DFT results

1. Na3FeO4 (I-42m): r2SCAN+U volume 15 Å³ per atom
2. TlLaO2 (P-3m1): DFT (r2SCAN) volume 20 Å³ per atom
3. LiAlSiO4 (I212121): DFT (r2SCAN) volume 10 Å³ per atom [lab value: LiAlSiO4 (Pna21): volume 11.54 Å³/atom (diffraction)]
4. LuTeBr (P21/m): r2SCAN+D4 volume 34 Å³ per atom
5. Y2RuGe (Fm-3m): DFT (r2SCAN) volume 21 Å³ per atom
6. Pb7HgI16 (C2/m): rev-vdW-DF2 volume 42 Å³ per atom
7. AcTaO4 (Cmc21): r2SCAN+rVV10 volume 14 Å³ per atom
8. Cs2MgBeCl6 (P-3m1): DFT (r2SCAN) volume 27 Å³ per atom
9. Rb2ScAlGe2 (P-4m2): DFT (r2SCAN) volume 29 Å³ per atom
10. PrNb6Sn6 (P6/mmm): DFT (r2SCAN) volume 22 Å³ per atom
11. BiCuW2O8 (P-1): r2SCAN+rVV10 volume 13 Å³ per atom [lab value: BiCuW2O8 (P1): volume 13.12 Å³/atom (diffraction)]
12. CsS2 (Cm): r2SCAN+rVV10 volume 33 Å³ per atom
13. LaIr3 (Pm-3m): DFT (PBE) volume 18 Å³ per atom
14. Nb4B8H (Cm), spin polarization neglected: DFT (r2SCAN) volume 9 Å³ per atom
15. NaLuTiO4 (Pnma): DFT (r2SCAN) volume 14 Å³ per atom
16. Y2CoGe6 (Amm2): DFT (r2SCAN) volume 19 Å³ per atom
17. RbKSr2F6 (Pmc21): DFT (r2SCAN) volume 20 Å³ per atom
18. CoAl3O6 (R3): DFT (r2SCAN) volume 9 Å³ per atom
19. Y2RuPd (Fm-3m): r2SCAN+rVV10 volume 20 Å³ per atom
20. ThPBr (Pmmn): r2SCAN+D4 volume 32 Å³ per atom
21. TlSbF8 (Cmmm): optB86b-vdW volume 15 Å³ per atom
22. CeN2H2 (P-3m1), spin polarization neglected: r2SCAN+rVV10 volume 12 Å³ per atom
23. Hf2Ag (I4/mmm): r2SCAN+rVV10 volume 20 Å³ per atom
24. Li2CdCl4 (Cmmm): DFT (r2SCAN) volume 21 Å³ per atom